Calculated properties

PtPdGeSi in P4mm was studied in PET-OMat-S (machine-learned potential) (remark: without LO-TO splitting), where its highest Γ-point phonon frequency equals 309 cm⁻¹. Within PBE, lanthanum yttrium sulfide (LaYS3) in P3m1 is found to have an E_f of -2.1 eV per atom. Within PBE+U, NiV2O6 in P-1 is found to have a volume of 11 Å3/atom. Experiment gives NiV2O6 (P-1) a volume of 10.88 Å³/atom (diffraction). Sr2H2ClBr in P4mm was studied in PET-OMAD-S (machine-learned potential), where its E_f equals -1.6 eV per atom. Within WC, lead tantalum oxide (PbTaO3) in Pm-3m is found to have a DOS near EF (about ±0.2 eV) of 0.435 states/eV per atom. Within HSE06@PBE, GeHfO4 in Cmmm (-2.4% uniaxial strain along [001], other dimensions held) is found to have a calculated minimum direct energy gap of 3.381 eV. MgPd in Pm-3m (on the lattice of MgAu) was studied in EAM (force field) (remark: without LO-TO splitting), where its highest Γ-point phonon frequency equals 247 cm⁻¹. 6H-SiC in P63mc (started as P63mc (form 2)) was studied in r2SCAN (remark: doubtful: it includes the strain energy of another functional's geometry), where its energy per atom referenced to form 1 in space group P63mc equals -0.10 meV atom⁻¹. MgCdSSe in Pmm2 was studied in PET-MAD-S 1.6 (machine-learned potential), where its E_f equals -1.2 eV per atom. Within PBE, B2 AlNi is found to have a lattice parameter a of 2.893 Å, a ρ of 5.877 g/cm3, a mean nearest-neighbour distance of 2.505 Å, a min. Ni–1NN distance of 2.505 Å and a maximum distance from Ni to its first-shell neighbors of 2.505 Å. Experiment gives AlNi (Pm-3m) a = 2.89 Å (β, CsCl type, 298 K) and a density of 5.86 g/cm³. Mg2SbSe2 in P63/mmc was studied in r2SCAN+D3(BJ), where its E_f equals -0.5 eV per atom. Within HSE06@PBE, ordered Cd0.5Zn0.5S in P3m1 (+3% biaxial strain in the (0001) plane) is found to have a calculated bandgap energy of 2.2 eV.